{"formula": "K2MnCl4Br2", "sg": "I4/mmm", "case": "+2.4% biaxial strain in the (001) plane, other dimensions held", "xc": "r²SCAN", "largest spin moment on one atom [μB]": 3.078, "energy relative to the unstrained cell [meV/atom]": 3.195, "mean in-plane stress, positive in tension [GPa]": 0.734}
{"formula": "manganese vanadium oxide Mn3V2O8", "sg": "P-1, no. 2", "case": "constrained to the Zn3V2O8 lattice", "xc": "r²SCAN", "largest spin moment on one atom [μB]": 4.144, "expt.": "unstrained Mn3V2O8 (Cmce): ordered moment = 3.9 μB (for Mn, 3.04 K, neutron powder diffraction)"}
{"formula": "magnesium cadmium vanadium oxide MgCdVO4", "sg": "Cm, no. 8", "xc": "r²SCAN+D3(BJ)", "largest spin moment on one atom [μB]": 0.849}
{"formula": "vanadium gallium oxide V3GaO8", "sg": "Cm, no. 8", "case": "uniaxial [010] strain of -2.4%", "xc": "r²SCAN+D3(BJ)", "largest spin moment on one atom [μB]": 0.750, "energy relative to the unstrained cell [meV/atom]": 5.014, "uniaxial stress, positive in tension [GPa]": -6.027}
{"formula": "manganese selenide MnSe", "sg": "R-3m, no. 166", "xc": "N12", "largest spin moment on one atom [μB]": 3.905}
{"formula": "MgMn3SeTe3", "sg": "C2, no. 5", "xc": "LDA", "largest spin moment on one atom [μB]": 3.875}
{"formula": "lead iron iodide PbFe2I6", "sg": "C2/m, no. 12", "xc": "r²SCAN", "largest spin moment on one atom [μB]": 3.574}
{"formula": "titanium tungsten oxide Ti6WO12", "sg": "R-3, no. 148", "xc": "MS1", "largest spin moment on one atom [μB]": 1.360}
{"formula": "FeCN2", "sg": "R-3m, no. 166", "xc": "r²SCAN+rVV10", "largest spin moment on one atom [μB]": 3.483}
{"formula": "Ti3Cu", "sg": "Fm-3m", "xc": "HSE12s", "largest spin moment on one atom [μB]": 1.754, "Poisson's ratio (Hill average)": 0.307}
{"formula": "cesium strontium manganese bromide Cs2SrMnBr6", "sg": "Fm-3m, no. 225", "xc": "PBEsol+SOC", "largest spin moment on one atom [μB]": 4.414, "largest orbital moment on one atom, in size [μB]": 0.011}
{"formula": "CrTiSi3C5", "sg": "P3m1, no. 156", "case": "+1% (0001) biaxial strain, out-of-plane dimension fixed", "xc": "r²SCAN+rVV10", "largest spin moment on one atom [μB]": 1.831, "energy relative to the unstrained cell [meV/atom]": 3.491, "mean in-plane stress, positive in tension [GPa]": 4.954}
{"formula": "chromium fluoride CrF3", "sg": "R-3c, no. 167", "xc": "HSE06", "largest spin moment on one atom [μB]": 2.587, "expt.": "ordered moment = 3 μB (for Cr, 4.2 K)"}
{"formula": "Cs2VI3F", "sg": "Immm", "xc": "HSEsol", "largest spin moment on one atom [μB]": 2.435}
{"formula": "SrNi", "sg": "P63/mmc", "case": "on the lattice of BaNi", "xc": "LDA", "largest spin moment on one atom [μB]": 0.095}
{"formula": "Sc5FePo6", "sg": "P-31m", "xc": "HSE06", "remark": "not the ground state", "largest spin moment on one atom [μB]": 2.918}
{"formula": "nickel gallium oxide NiGaO3", "sg": "P63/mmc, no. 194", "case": "-1% (11-20) biaxial strain", "xc": "HSEsol", "largest spin moment on one atom [μB]": 0.939, "energy relative to the unstrained cell [meV/atom]": -37.96, "mean in-plane stress, positive in tension [GPa]": 2.043}
{"formula": "FeC2N2S2", "sg": "C2/m, no. 12", "case": "uniaxial [100] strain of -1.5%", "xc": "r²SCAN", "remark": "not the ground state", "largest spin moment on one atom [μB]": 3.384, "expt.": "unstrained FeC2N2S2 (C2/m): ordered moment = 4.95 μB (for Fe, 10 K, neutron powder diffraction)"}
{"formula": "terbium silver telluride TbAgTe2", "sg": "P-421m, no. 113", "case": "under an applied pressure of 1 GPa", "xc": "HSEsol", "largest spin moment on one atom [μB]": 6.024}
{"formula": "LiRuBr4", "sg": "I-4", "xc": "r²SCAN", "remark": "doubtful: a missing or small moment may come from starting with too little spin, or none", "largest spin moment on one atom [μB]": 0.761}
{"formula": "manganese beryllium zinc oxide MnBeZn2O4", "sg": "I-42m, no. 121", "xc": "r²SCAN", "largest spin moment on one atom [μB]": 4.177}
{"formula": "barium lanthanum ruthenium oxide Ba2LaRuO6", "sg": "P-1, no. 2", "case": "+1% (100) biaxial strain, out-of-plane dimension fixed", "xc": "vdW-DF-C09", "remark": "not the ground state", "largest spin moment on one atom [μB]": 1.872, "expt.": "unstrained Ba2LaRuO6 (P-1): ordered moment = 1.96 μB (powder, for Ru, neutron diffraction)"}
{"formula": "nickel zirconium oxide NiZrO3", "sg": "R-3, no. 148", "case": "+0.5% (10-10) biaxial strain", "xc": "HSE06", "largest spin moment on one atom [μB]": 1.758, "energy relative to the unstrained cell [meV/atom]": 0.447, "mean in-plane stress, positive in tension [GPa]": 1.258}
{"formula": "MgRuO4F", "sg": "C2/m, no. 12", "xc": "HISS", "largest spin moment on one atom [μB]": 0.451}
{"formula": "TiAgF6", "sg": "P-1", "case": "+1.5% biaxial strain in the (001) plane, other dimensions held", "xc": "HISS", "largest spin moment on one atom [μB]": 0.768, "energy relative to the unstrained cell [meV/atom]": 0.489, "mean in-plane stress, positive in tension [GPa]": 0.192}
{"formula": "cubic MnZrF6", "xc": "PBE0", "largest spin moment on one atom [μB]": 4.488}
{"formula": "barium vanadium oxide Ba2V3O9", "sg": "P21, no. 4", "case": "+0.5% (001) biaxial strain", "xc": "BEEF-vdW", "largest spin moment on one atom [μB]": 0.937}
{"formula": "KCoO2", "sg": "P4/nmm", "case": "+2% biaxial strain in the (001) plane, other dimensions held", "xc": "LDA", "remark": "not the ground state", "largest spin moment on one atom [μB]": 2.827}
{"formula": "MgMn3Se3Te", "sg": "P3m1, no. 156", "xc": "r²SCAN", "remark": "not the ground state", "largest spin moment on one atom [μB]": 4.561}
{"formula": "potassium barium manganese bromide K2BaMnBr6", "sg": "P-3m1, no. 164", "xc": "B1WC", "largest spin moment on one atom [μB]": 4.521}
{"formula": "EuAgSeF", "sg": "P4/nmm", "case": "+3% uniaxial strain along [110], other dimensions held", "xc": "PBEsol+U", "largest spin moment on one atom [μB]": 6.740}
{"formula": "lithium iron hafnium oxide LiFeHf2O6", "sg": "R3, no. 146", "case": "constrained to the LiFeTi2O6 lattice", "xc": "r²SCAN+rVV10", "largest spin moment on one atom [μB]": 3.999}